Calculated properties

Crystal	Symmetry	Case	Method	Remark	Result	measured
Y4BSe3	Cmmm, no. 65	-	r²SCAN	-	shear modulus 55 GPa; Young's modulus 133 GPa	-
In2Sc4O9	P-3c1, no. 165	Li interstitial defect	r²SCAN	may include the filling of a band	binding energy of one added Li atom -1.18 eV; voltage for one added Li atom -1.18 V	-
CdKAs	P4/nmm, no. 129	-	DD-RSH-CAM with spin-orbit coupling	-	calculated band gap 1.0 eV	-
stannite-type copper magnesium tin sulfide	-	-	r²SCAN	-	formation energy -0.7 eV per atom	-
Ag2HgGeSeS3	Cm	(110) surface	r2SCAN+rVV10	-	surface energy 0.4 J/m²	-
Zn2Pd2Sr	I4/mmm, no. 139	(114) surface plane	r²SCAN	-	work function 3.5 eV	-
Na2SiAs2	Ibam, no. 72	-	rev-vdW-DF2	-	formation energy -0.4 eV per atom	-
Zr4Sr23RbO32	Cmmm, no. 65	-	r2SCAN0	the magnetic order is undecided	magnetic moment 0.0 μB per atom	-
LiTiCoSi	F-43m	-	r2SCAN+rVV10	-	shear modulus 118 GPa; Young's modulus 286 GPa	-
Co2P2O7	P21/c	-	HSE06	-	volume 11 Å³ per atom	volume 10.72 Å³/atom (293 K, diffraction)
Ni3Er4Ge	Pmm2, no. 25	-	r²SCAN	-	volume 20 Å³ per atom	-
AlCa3As3	Pnma, no. 62	-	r2SCAN+rVV10	-	magnetic moment 0.0 μB per atom	-